Simulation summary

According to r²SCAN+rVV10, Zn3Al2Te6 [C2] has a volume per atom of 29.5 Å^3/atom.

According to r²SCAN, MnRuAs4 [P2/m] has a volume per atom of 17.2 Å^3/atom.

According to OFR2, Heusler Fe$_2$MnAl [Fm$\bar{3}$m] has a volume per atom of 11.0 Å^3/atom.

At the r²SCAN level, CaCu$_6$As$_4$ [I4/mmm] shows a volume per atom of 16.2 Å^3/atom.

According to r²SCAN, NdNiRu [Imma] has a volume per atom of 17.2 Å^3/atom.

At the HSE06+D3 level, Li$_2$B$_2$Se$_5$ [Cmcm] shows a volume per atom of 21.3 Å^3/atom. When Li2B2Se5 (C2/c) is measured, the volume is 18.25 Å³/atom (diffraction).

At the r²SCAN level, Zr$_3$Mn$_2$Ga$_6$ [Pmmn] shows a volume per atom of 17.0 Å^3/atom.

According to r²SCAN, FeCo$_8$ [I4/mmm] has a volume per atom of 11.1 Å^3/atom.

At the r²SCAN level, lithium niobate-type magnesium titanate shows a volume per atom of 10.2 Å^3/atom. Measurements on MgTiO3 (R-3) find a volume of 10.25 Å³/atom (diffraction).

According to HSE, SrAg$_3$F$_6$ [Cmmm] has a volume per atom of 17.6 Å^3/atom.

At the r²SCAN level, CdGaPS [R3m] shows a volume per atom of 22.5 Å^3/atom.

At the r²SCAN level, CeTiGe [P4/nmm] shows a volume per atom of 22.7 Å^3/atom.

According to r²SCAN, GaTcFe$_2$ [I4/mmm] has a volume per atom of 12.9 Å^3/atom.

At the r²SCAN level, SrHg$_5$ [P6/mmm] shows a volume per atom of 27.6 Å^3/atom.

At the r²SCAN level, cubic SrSnO3 [Pm-3m] shows a volume per atom of 13.4 Å^3/atom. Experiment gives SrSnO3 (Pnma) a volume of 13.13 Å³/atom (diffraction).

According to r²SCAN, Sc$_2$OSe$_2$ [C2/m] has a volume per atom of 20.3 Å^3/atom.